r²SCAN+D3(BJ)-ATM+SOC predicts that a neutral missing Cu atom (site 2 of 2) in ZnCu6Pt (P4/mmm, tetragonal) (32-atom cell, from the pure elements) (remark: doubtful: it includes the strain energy of another functional's geometry) has a formation enthalpy of 1.2 eV.

DFT-r2SCAN predicts that Fe incorporated on the Ga sublattice (site 1 of 2) in AlGa2InAs4 (Pmm2, orthorhombic) (1 in 8) has a total magnetic moment per cell of 5 μ_B and a highest spin moment of any atom of 3.610 μ_B.

DFT-HSE06 predicts that Ir3Rh15Al16Ga2 (P1) (middle pair) has a density of electronic states g(E) within roughly 0.4 eV on either side of the Fermi level of 0.231 states/eV per atom.

DFT-HSE06 gives a (110) film of W5As4 (about 14 Å thick, with Bi for the outermost As) a density of electronic states g(E) within roughly 0.2 eV on either side of the Fermi level of 0.378 states/eV per atom.

DFT (LDA) predicts that Al3Zn (C2/m, monoclinic) has a density of electronic states g(E) within roughly 0.4 eV on either side of the Fermi level of 0.370 states/eV per atom.

PET-OMat-S (machine-learned potential) gives Co2Ge3O8 (C2/m, monoclinic) a bulk modulus B of 145 GPa.

DFT-r2SCAN gives a neutral Pt-on-Ag antisite in Ru2PtAg (Cm) (36-atom cell) an avg. 1NN radial relaxation around the defect (+ outward, − inward) of -0.014 Å and a displacement d_max of the most displaced host atom of 0.046 Å.

DFT-HSE06 gives the (010) surface plane of PtSbSe (Pmn21, orthorhombic) (15.5 Å film) (remark: doubtful: it includes the strain energy of another functional's geometry) a surface energy per unit area of 1.2 J m⁻².

DFT-HSE06 predicts that Sn3AuSb (P21/c, monoclinic) (remark: doubtful: it includes the strain energy of another functional's geometry) has a ΔHf of 0.0 eV/atom.

r²SCAN+D3(BJ) gives a neutral Se vacancy (site 2 of 6) in Ga2Al2TeSe3 (P3m1) (48-atom cell) an avg. 1NN radial relaxation around the defect (+ outward, − inward) of -0.394 Å and a displacement d_max of the most displaced host atom of 0.394 Å.

Experiment gives AgCl (Fm-3m) a band gap of 3.0 eV. DSH predicts that silver monochloride (R3m, rhombohedral) has a calculated widest gap in the density of states around EF of 4.351 eV and a calculated gap between the highest occupied and lowest unoccupied levels of 4.351 eV.

PBEsol+U gives Cr incorporated on the Mn sublattice in lithium permanganate (Cmcm, orthorhombic) (25% Cr) (remark: doubtful) a total magnetic moment per cell of 0.001 μ_B and a highest spin moment of any atom of 0.001 μ_B.

HISS gives the (010) surface plane of CuLa2Si2 (C2/m, monoclinic) (4.2 Å film) (remark: doubtful: it includes the strain energy of another functional's geometry) a surface energy per unit area of 1.2 J m⁻².

B1WC gives Cd incorporated on the Ge sublattice (5-fold site) in orthorhombic CaGe2O5 (1 in 8) a calculated widest gap in the density of states around EF of 2.836 eV and a calculated gap between the highest occupied and lowest unoccupied levels of 1.321 eV.

DFT-PBEsol predicts that the (10-11) surface plane of Co3Fe4 (R-3m, rhombohedral) (10.1 Å film) has a work function Φ of 4.2 eV.

DFT (LDA) gives Al12Rh3Ir (Imm2, orthorhombic) (remark: doubtful: it includes the strain energy of another functional's geometry) an energy relative to the composition-weighted average of IrAl3 and RhAl3 in their P63/mmc forms of 1.735 meV per atom.

PBEsol+D3(BJ) gives the (010) surface plane of Ga3NP2 (Imm2, orthorhombic) (16.4 Å film) an electron affinity of 4.9 eV.

PET-OMat-S (machine-learned potential) gives a neutral C interstitial in Al2NbHf5C4 (P3m1, trigonal) (36-atom cell, from the pure elements) a formation enthalpy of 0.4 eV.

DFT-r2SCAN predicts that Ag3Y3Si2Ge (P-62m, hexagonal) has a volume per atom of 20 Å3/atom.

DFT-PBEsol gives a neutral Pt vacancy in Pt2Pd7 (P-31m) (27-atom cell, Pd-rich) a formation enthalpy of 1.5 eV.

r²SCAN+D3(BJ) gives GaCu3Ca2 (P63/mmc, hexagonal) (remark: doubtful: it includes the strain energy of another functional's geometry) a ΔHf of -0.2 eV/atom.

MS1 predicts that the (11-20) surface plane of calcium zirconium trioxide (R3c, rhombohedral) (11.3 Å film) has a calculated direct band gap of 4.277 eV.

DFT-r2SCAN predicts that IrPTe (P21/c, monoclinic) has a ΔHf of -0.6 eV/atom.

r²SCAN+rVV10+SOC gives the (10-10) surface plane of Sn6MgBa2 (P-3m1, trigonal) (6.0 Å film) (remark: doubtful) a density of electronic states g(E) within roughly 0.2 eV on either side of the Fermi level of 0.391 states/eV per atom.

DFT-HSE06 gives NiZn2Ba3O6 (C2, monoclinic) a ΔHf of -2.1 eV/atom.

DFT-PBEsol gives Pb incorporated on the Sn sublattice (site 4 of 5) in ordered Sn0.5Ge0.4Si0.1 (C2, monoclinic) (1 in 15) (remark: doubtful: it relaxed to a cell whose proportions differ from the given one's by over 8%) a density of electronic states g(E) within roughly 0.4 eV on either side of the Fermi level of 0.120 states/eV per atom.

OFR2 gives V3SiGe5 (C2, monoclinic) a density of electronic states g(E) within roughly 0.4 eV on either side of the Fermi level of 0.501 states/eV per atom.

DFT-r2SCAN gives the (11-20) surface plane of Ti6NO2 (P-31m, trigonal) (5.1 Å film) a surface energy per unit area of 2.7 J m⁻².

HISS gives the (11-20) surface plane of Ga2In3As4Sb (R3m, rhombohedral) (4.2 Å film) an electron affinity of 3.5 eV.

DFT-r2SCAN gives the (100) surface plane of PdRh3 (I4/mmm, tetragonal) (3.8 Å film) a density of electronic states g(E) within roughly 0.2 eV on either side of the Fermi level of 2.174 states/eV per atom.

DFT-HSE06 predicts that Ta substituting for Ti in Ti3Nb2Ge3 (P63/mcm) (1 in 12) has a density of electronic states g(E) within roughly 0.4 eV on either side of the Fermi level of 0.520 states/eV per atom.

GW (G₀W₀@r²SCAN) gives SrCaSSe (R3m) a calculated widest gap in the density of states around EF of 3.864 eV and a calculated gap between the highest occupied and lowest unoccupied levels of 3.864 eV.